DFT results

| formula | symmetry | system | observed | method | remark | work function φ [eV] |
|---|---|---|---|---|---|---|
| (100) PdNiInSb surface | Pmn21 | film 3.6 angstroms in thickness | - | r²SCAN+rVV10 | - | 4.40 |
| CuSnO2 | P4mm | 2D slab, 3-layer stack | - | rev-vdW-DF2 | doubtful | 5.08 |
| (11-20) Ti2InC surface | P63/mmc | film 4.7 angstroms in thickness | - | DFT (PBE) | - | 3.42 |
| (010) Ge2SiC3 surface | Cm | film 8.0 angstroms in thickness | - | DFT (PBE) | - | 4.58 |
| (001) SrPtIn2 surface | Cmcm | film 15.7 angstroms in thickness | - | WC | - | 3.73 |
| (010) PtPdSi2 surface | Pmn21 | film 16.6 angstroms in thickness | - | vdW-DF | - | 4.88 |
| (110) rocksalt InN surface | Fm-3m | film 16.5 angstroms in thickness | - | PBE+D4 | - | 4.43 |
| (110) ZrGeSi surface | F222 | film 6.6 angstroms in thickness | - | DFT (PBEsol) | - | 3.93 |
| MoPt2 | - | (001) surface slab, ca. 12 Å thick, outermost platinum exchanged for silver | - | DFT-LDA | - | 5.01 |
| (10-10) NaSnSb surface | P63mc | film 7.5 angstroms in thickness | - | DFT (PBEsol) | - | 3.58 |
| PtNiSi2 | - | (010) surface slab, approximately 12 Å thick, indexed in the ordered unit cell, with Ir on the outermost Pt sites | - | r2SCAN meta-GGA | - | 4.79 |
| (100) VMnSi4 surface | C2/m | film 11.3 angstroms in thickness | - | DFT (PBEsol) | doubtful | 4.98 |
| (0001) hcp Li surface | P63/mmc | film 20.0 angstroms in thickness | Li (Im-3m): work function 2.93 eV | revPBE | - | 3.32 |
| AuCu3Sn4 | C2/m | (010) surface, 4.2 Å film | - | DFT (PBEsol) | - | 4.49 |
| Pt | Fm-3m | (001) surface, 9.9 Å film | Pt (Fm-3m): work function 5.36 eV (average value) | r2SCAN meta-GGA | - | 5.72 |
| (110) Mn2FeNi surface | P4/mmm | film 4.0 angstroms in thickness | - | r2SCAN meta-GGA | - | 4.11 |